Calculated properties

InAsS₃, isolated sheet by DFT-LDA → electron affinity 5.06 eV
Sr₂Ca₂SbBiO(100) surface in #107, thickness t = 9.5 Å by HSE → electron affinity 2.42 eV
BeZnS₂, (112̄0)-oriented film, thickness ≈ 7 Å, indexed as {110} in the underlying cubic cell by PBEsol+D3(BJ) → electron affinity 3.28 eV
ZrPdGe(010) surface in #11, thickness t = 3.9 Å by r²SCAN → electron affinity 4.35 eV
RhBr3 in C2/m, sheet, 3 layers by rVV10 → electron affinity 5.03 eV
cobalt phosphoselenide(001) surface in #198, thickness t = 11.0 Å by HSE → electron affinity 4.55 eV
In2Al3P5 in C2, (100) surface, 4.4 Å film by HSEsol → electron affinity 3.92 eV
ordered Sn₀.₅Ge₀.₅SSe in #8, isolated sheet, 1L by DFT-LDA (remark: doubtful) → electron affinity 5.44 eV
scandium niobate(110) surface in #12, thickness t = 11.1 Å by GGA-PBEsol → electron affinity 3.61 eV
Cu2TeCl6 in R-3, sheet, 1 layer by rev-vdW-DF2 → electron affinity 4.65 eV
CaLaPTe(112̄0) surface in #160, thickness t = 6.5 Å by mBEEF → electron affinity 2.99 eV
molybdenum ditelluride in #186, isolated sheet, 3 layers thick by MS1 (remark: doubtful) → electron affinity 3.85 eV; vs experiment: MoTe2 (P63/mmc): electron affinity = 4.14 eV (film, 5.6 nm, UPS valence edge combined with the Tauc gap)
NiV₂F₁₂ in #2, isolated sheet, 2 layers thick by r2SCAN+rVV10 → electron affinity 6.95 eV
KCdBiCl₆(112̄0) surface in #149, thickness t = 3.5 Å by HSE → electron affinity 3.82 eV
AgInSeTe in R3m, (11-20) surface, 6.7 Å film by DFT-LDA → electron affinity 4.94 eV
LaAuO₃(100) surface in #11, thickness t = 7.6 Å by HSE → electron affinity 1.86 eV
SnZnS₂ in #8, isolated sheet, 1L by DFT-LDA (remark: doubtful) → electron affinity 4.30 eV
Cd₄AsSe₂I(100) surface in #121, thickness t = 12.4 Å by GGA-PBEsol → electron affinity 4.08 eV
silver antimony sulfide(100) surface in #99, thickness t = 5.5 Å by WC → electron affinity 4.20 eV
Bi2Sb4Se3Te6 in Cm, sheet, 1 layer by r2SCAN+D3(BJ) (remark: doubtful) → electron affinity 4.35 eV
ordered In₀.₂Ga₀.₈P₀.₂As₀.₈(010) surface in #44, thickness t = 4.0 Å by GGA-PBEsol → electron affinity 3.82 eV
CaSn₂Te₃(112̄0) surface in #164, thickness t = 8.9 Å by DFT-LDA → electron affinity 3.68 eV
strontium nickelate(101̄0) surface in #186, thickness t = 13.9 Å by r²SCAN → electron affinity 2.84 eV
PbZrO3 in P21/c, (110) surface, 8.7 Å film by r2SCAN+rVV10 → electron affinity 2.65 eV